Computed values

| Compound | Space group | Functional | Volume [Å³/atom] | measured |
|---|---|---|---|---|
| Bi2SnPt3 | Cmcm | r2SCAN | 22.1 | - |
| Nb2CuTe4 | P21/m | r²SCAN+rVV10 | 24.8 | - |
| FeMoTa6 | Pm-3 | r2SCAN | 17.1 | - |
| Al2Mg2S5 | P-3m1 | r²SCAN+rVV10 | 19.8 | - |
| InHg2CuSe4 | I-42m | r²SCAN+rVV10 | 26.5 | - |
| Al9HfTb2 | P4/mmm | r2SCAN | 18.3 | - |
| Pb2SnO6 | C2/c | r2SCAN | 13.1 | - |
| ZnTi4Ge7 | I-4m2 | LDA | 15.1 | - |
| GaHf4C2 | P63/mmc | r2SCAN | 16.2 | - |
| NiInSb | F-43m | r²SCAN+rVV10 | 19.8 | - |
| IrSc15Ge32 | Cm | r2SCAN | 18.3 | - |
| MgAg2SiTe4 | I-4 | r²SCAN+rVV10 | 30.7 | - |
| CaMgAu5 | I-4m2 | r2SCAN | 19.4 | - |
| AlFeMn | P63/mmc | r2SCAN | 13.4 | - |
| PdK2S2 | Immm | r2SCAN | 24.1 | - |
| Cd4SiS6 | Cc | r2SCAN | 23.4 | volume 22.78 Å³/atom (diffraction) |